First-principles data

When AgCu2 (Cmcm, orthorhombic) (applied [100]–[010] shear of +4.5%) is calculated with LDA, the N(E) within ~0.2 eV of E_F is 0.302 states/eV per atom.
We ran r2SCAN on ZrSiS (P4/nmm, tetragonal) (-3% isotropic strain within the (110) plane) (remark: without LO-TO splitting) and found that its highest phonon wavenumber at q = 0 (without LO–TO splitting) is 416 cm^-1. In the lab, unstrained ZrSiS (tetragonal PbFCl-type, P4/nmm) shows a highest zone-centre phonon of 347 cm⁻¹ (single crystal, 300 K, Raman spectroscopy).
When NaHCl2 (Pnnm, orthorhombic) (+4.5% [010] uniaxial strain) is calculated with PBEsol, the electron band mass is 0.42 m_0.
When MgAu4As2 (P42/mnm, tetragonal) is calculated with r2SCAN (remark: doubtful: it relaxed to a cell whose proportions differ from the given one's by over 8%), the ΔH_f is -0.02 eV/atom.
When Sr3Ga3Ge2NbO14 (P321) is calculated with PBEsol, the V/N is 13.4 Å3/atom.
When L12 TiAl3 (Pm-3m, cubic) (uniaxial strain ∥ [110]: -3%, transverse dimensions constant) is calculated with r2SCAN, the calculated E_gap is 0.00 eV. Measurements on unstrained TiAl3 (phase not stated) find a band gap of 0 eV (metallic, no gap).
We ran HSE06 on CrBiTe2 (R-3m, rhombohedral) (1.5 GPa) and found that its N(E) within ~0.4 eV of E_F is 0.228 states/eV per atom and its largest local magnetic moment (spin contribution) is 3.166 Bohr magnetons.
We ran r2SCAN on MgZrF6 (P4/mmm, tetragonal) (+0.8% isotropic strain within the (001) plane) and found that its V/N is 16.9 Å3/atom.
We ran MS0 on VSn2S3Te2Se (Cm) and found that its degree of spin polarisation around E_F is 22.80 % and its largest local magnetic moment (spin contribution) is 1.520 Bohr magnetons.
When CoNi5 (P4/mmm, tetragonal) ((001) biaxial strain, ε_∥ = +1.5%, ε_⊥ = 0) is calculated with r²SCAN-L, the net magnetization is 0.82 μB per atom.
We ran PBEsol on Cu5Zn4Pb (P4/mmm, tetragonal) and found that its N(E) within ~0.2 eV of E_F is 0.285 states/eV per atom, its elastic constant C11 is 134.6 GPa, its elastic constant C12 is 106.4 GPa, its elastic constant C13 is 87.38 GPa, its elastic constant C33 is 140.8 GPa and its elastic constant C44 is -4.93 GPa.
We ran PBEsol on Mo2CoPtAl8 (R3, rhombohedral) (-1.5% isotropic strain within the (10-10) plane) and found that its V/N is 14.3 Å3/atom.
We ran MACE-MPA-0 (machine-learned potential) on Pb5Si10C (P3m1) and found that its ΔH_f is 0.40 eV/atom.
We ran r2SCAN on Ir3Al (I4/mcm, tetragonal) (5 GPa) and found that its N(E) within ~0.2 eV of E_F is 0.669 states/eV per atom.
We ran OFR2 on Ti3CoNi2Si3 (P3m1, trigonal) and found that its N(E) within ~0.2 eV of E_F is 0.512 states/eV per atom.
When Pd9AgBi2 (P4/mmm, tetragonal) (6 GPa) is calculated with PBEsol, the N(E) within ~0.4 eV of E_F is 0.622 states/eV per atom.